Within HSE, Sb2Te2Se (P21/m, #11) is found to have a calculated band gap of 0.51 eV. Experiment gives Sb2Te2Se (alloy, R-3m) a band gap of 0.24 eV (300 K, infrared transmission).

SrZn2Si2N (Fmmm) was studied in vdW-DF3-opt1, where its calculated band gap equals 0.00 eV.

Within vdW-DF-cx, Y4Ir2AgAuC2 (I4/mmm) is found to have a calculated band gap of 0.00 eV.

Within B3LYP, MgCd3Hg2S6 (P3m1) (+1.6% uniaxial strain along [11-20]) is found to have a calculated band gap of 1.46 eV.

Within OFR2, L12 TiPd3 (Pm-3m) (+1.5% uniaxial strain along [111]) is found to have a calculated band gap of 0.00 eV.

Within HSE, hexagonal close-packed Al (+0.8% uniaxial strain along [0001]) is found to have a calculated band gap of 0.00 eV. As measured, unstrained Al (Fm-3m) has a band gap of 0 eV (a metal, no gap).

Within HSE, Sr3Ga3Ge2SbO14 (P321) is found to have a calculated band gap of 5.05 eV.

Within HSE, Cu2STe (P-4m2) (+2.4% biaxial strain in the (100) plane) is found to have a calculated band gap of 0.00 eV.

Ge3Si6C (Cm) (-3% uniaxial strain along [001]) was studied in HISS, where its calculated band gap equals 0.87 eV.

ZnCd2Te3 (zinc cadmium telluride) (P3m1, #156) was studied in MN15-L, where its calculated band gap equals 1.15 eV.

Y4Hf3ZrAs4 (C2/m) was studied in HISS, where its calculated band gap equals 0.00 eV.

Within DD-r²SCANH, KTlSeS (Ima2, #46) is found to have a calculated band gap of 2.51 eV.

TaVNi2Al2 intermetallic (P-4m2, #115) was studied in HSE, where its calculated band gap equals 0.00 eV.

Zr2SiAsTe2 (P-4m2) (+2.25% biaxial strain in the (001) plane, other dimensions held) was studied in r²SCAN+rVV10, where its calculated band gap equals 0.00 eV.

W2MoSi (tungsten molybdenum silicide) (P42/mmc, #131) was studied in LDA+SOC, where its calculated band gap equals 0.00 eV.

MgTiO3 (magnesium titanium oxide) (R3c, #161) (on the lattice of MgSnO3) was studied in HSE, where its calculated band gap equals 4.96 eV. In the lab, unstrained MgTiO3 (geikielite, R-3) shows a band gap of 3.7 eV.

Cu5Sn (R32) was studied in HSEsol, where its calculated band gap equals 0.00 eV. Experimentally, Cu5Sn (phase not stated) has a band gap of 0 eV (metallic, no gap).

Within PBEsol+SOC, Rb2Na2HgAs2 (rubidium sodium mercury arsenide) (R-3m, #166) (on the lattice of K2Na2HgAs2) is found to have a calculated band gap of 0.74 eV.

Within LDA, CGeSi4 (Cm) is found to have a calculated band gap of 0.00 eV.

Within LDA, CsNbI6 (cesium niobium iodide) (R-3m, #166) is found to have a calculated band gap of 0.50 eV.

PtTiGa intermetallic (P63/mmc, #194) was studied in TASK, where its calculated band gap equals 0.00 eV.

Ga3AlP4 (gallium aluminum phosphide) (Pmm2, #25) was studied in r²SCAN, where its calculated band gap equals 1.89 eV.

GaGeTe (C2/m, #12) (+2.25% uniaxial strain along [100], other dimensions held) was studied in rVV10 (remark: doubtful: it relaxed to a cell whose proportions differ from the given one's by over 8%), where its calculated band gap equals 0.00 eV.

Within DD-r²SCANH, Ca3MgC8 (calcium magnesium carbide) (Immm, #71) is found to have a calculated band gap of 4.35 eV.